{"formula": "ordered Mg0.5Hg0.5I2", "sg": "P-4m2, tetragonal", "case": "under biaxial strain of -1.5% in the (001) plane", "xc": "HSE06@PBE", "calculated bandgap energy [eV]": 2.72}
{"formula": "Ca2ZrTiO6", "sg": "P4/mmm", "xc": "MACE-MPA-0 (machine-learned potential)", "E_form [eV per atom]": -3.20}
{"formula": "tantalum disulfide", "case": "2D slab", "xc": "LDA", "electron work function [eV]": 5.25}
{"formula": "Be2CCaS", "sg": "P3m1, trigonal", "xc": "GW (G0W0@LDA)", "calculated Eg^dir [eV]": 3.286}
{"formula": "ordered Hf0.5Zr0.5AsP", "sg": "Pm, monoclinic", "case": "uniaxial [100] strain of -1.2%", "xc": "PET-MAD-S 1.6 (machine-learned potential)", "strain-induced change in total energy [meV/atom]": 1.387, "uniaxial normal stress (compression negative) [GPa]": -2.074}
{"formula": "ordered Si0.5Sn0.5", "sg": "P3m1, trigonal", "xc": "HSE06@PBE", "calculated Eg^dir [eV]": 0.617}
{"formula": "BrCuFLi", "sg": "P3m1, trigonal", "xc": "PBEsol", "calculated Eg^dir [eV]": 0.781}
{"formula": "Al2LaO6Sc", "sg": "R3, rhombohedral", "xc": "PBEsol", "E_form [eV per atom]": -3.36}
{"formula": "ordered Sn0.125Si0.375Ge0.5", "sg": "P-43m, cubic", "xc": "PBE", "volume [Å³ per atom]": 23.9}
{"formula": "ordered NaTa0.5Nb0.5O3", "sg": "P4/mmm, tetragonal", "xc": "PBE", "electron effective mass [m_e]": 0.40}
{"formula": "Al2B5P8Sc", "sg": "Cm, monoclinic", "xc": "r²SCAN", "average first-shell bond length around the P site [Å]": 2.105}
{"formula": "ordered Cd0.25Zn0.75S0.25Te0.75", "sg": "Pm, monoclinic", "case": "under biaxial strain of -1% in the (001) plane", "xc": "PBE", "calculated bandgap energy [eV]": 0.69}
{"formula": "Se", "sg": "P3121", "experiment": "volume 26.10 Å³/atom (diffraction)", "xc": "PBEsol+D3(BJ)", "volume [Å³ per atom]": 22.4}
{"formula": "antimony trisulfide", "sg": "C2/m, monoclinic", "xc": "PBE+D3(BJ)", "electron effective mass [m_e]": 0.23}
{"formula": "ScB3N4", "sg": "C2/m", "xc": "LDA", "E_form [eV per atom]": -1.55}
{"formula": "Al2B2N3As", "sg": "Pmm2", "xc": "PBE+D3", "E_form [eV per atom]": -0.41}
{"formula": "rutile VO2", "sg": "P42/mnm", "experiment": "a = 4.55, c = 2.86 Å (rutile, high-temperature phase, above 68 C), density 4.65 g/cm³ (C4 (rutile type))", "xc": "PBEsol", "lattice parameter a [Å]": 4.539, "c-axis length [Å]": 2.804, "volumetric mass density [g/cc]": 4.768, "avg. NN distance rNN [Å]": 1.905}
{"formula": "SnTe4W", "sg": "P3m1, trigonal", "case": "P = 1.5 GPa", "xc": "rev-vdW-DF2", "volume [Å³ per atom]": 27.3}
{"formula": "Ag2AuCu2In7", "sg": "P2, monoclinic", "case": "P = 4 GPa", "xc": "r²SCAN", "lattice parameter a [Å]": 5.259, "length of lattice vector b [Å]": 9.465, "c-axis length [Å]": 5.353, "volumetric mass density [g/cc]": 9.509, "avg. NN distance rNN [Å]": 2.753, "minimum first-shell distance around Au [Å]": 2.790}
{"formula": "GdMg", "sg": "Pm-3m, cubic", "case": "using the MgSc cell parameters", "xc": "PBEsol", "elastic tensor component C12 [GPa]": 66.23, "elastic tensor component C44 [GPa]": 62.82, "largest atomic spin magnetic moment [μ_B]": 6.933, "νH": 0.328}
{"formula": "Rh2Si2Y", "sg": "I4/mmm, tetragonal", "case": "P = 6 GPa", "xc": "PBEsol", "remark": "without LO-TO splitting", "highest Γ-point phonon frequency [cm-1]": 495}
{"formula": "Mn2NiPt", "sg": "Pmmm, orthorhombic", "case": "under biaxial strain of +1.5% in the (001) plane", "xc": "PBEsol", "remark": "doubtful", "electronic DOS in a window of about ±0.2 eV centered on the Fermi energy [states/eV per atom]": 1.324, "Fermi velocity averaged over the Fermi surface [10⁵ m/s]": 2.151}
{"formula": "nickel orthotellurate", "sg": "R3, rhombohedral", "case": "under biaxial strain of -2% in the (0001) plane", "xc": "r²SCAN", "total magnetic moment per atom [μ_B/atom]": 0.20}
{"formula": "La5O9Y", "sg": "P3m1, trigonal", "xc": "r²SCAN", "calculated Eg^dir [eV]": 4.288}
{"formula": "CrMoN2", "sg": "Pmm2, orthorhombic", "case": "under biaxial strain of -0.5% in the (001) plane", "xc": "PBEsol", "electronic DOS in a window of about ±0.2 eV centered on the Fermi energy [states/eV per atom]": 0.601, "Fermi velocity averaged over the Fermi surface [10⁵ m/s]": 3.635, "strain-induced change in total energy [meV/atom]": 1.297, "mean in-plane stress σ∥ (positive = tensile) [GPa]": -4.255}
{"formula": "ordered MoS1.5Se0.5", "sg": "C2/m, monoclinic", "xc": "PBE+D3(BJ)", "volume [Å³ per atom]": 17.9}
{"formula": "CuGaSn", "sg": "I4mm, tetragonal", "xc": "PET-OMat-S (machine-learned potential)", "volume [Å³ per atom]": 18.9}
{"formula": "GeSb2Se2Te2", "sg": "R-3m, rhombohedral", "case": "under biaxial strain of -3% in the (0001) plane", "xc": "r²SCAN", "lattice strain perpendicular to the (0001) planes [%]": 3.556}
{"formula": "CsMoO3", "sg": "Pm-3m, cubic", "case": "using the CsMoF3 cell parameters", "xc": "LAK", "total magnetic moment per atom [μ_B/atom]": 0.07}
{"formula": "Ge3STe2", "sg": "P-3m1, trigonal", "xc": "PBE", "calculated Eg^dir [eV]": 0.375}
{"formula": "Cl6Cs2CuGa", "sg": "P-3m1, trigonal", "xc": "PBE0", "calculated bandgap energy [eV]": 3.47}
{"formula": "Hf2Se8SnZr", "sg": "P2/m, monoclinic", "case": "using the Hf2ZrSnS8 cell parameters", "xc": "vdW-DF-C09", "electronic DOS in a window of about ±0.4 eV centered on the Fermi energy [states/eV per atom]": 0.169}